DFT results

* NaCl-type GaAs: GFN1-xTB (tight binding) bulk modulus B0 68 GPa [expt.: GaAs (F-43m): bulk modulus 74.8 GPa]
* PbSiC₂ (#187): r2SCAN+rVV10 bulk modulus B0 70 GPa
* barium titanium tin oxide (BaTi₂SnO₆) (#225): SevenNet-0 (machine-learned potential) bulk modulus B0 163 GPa
* scandium aluminum oxide (ScAlO₃) (#12): rigid-ion Morse (force field) bulk modulus B0 192 GPa [expt.: ScAlO3 (Pnma): bulk modulus 218 GPa (isothermal equation of state from diffraction to 5.2 GPa)]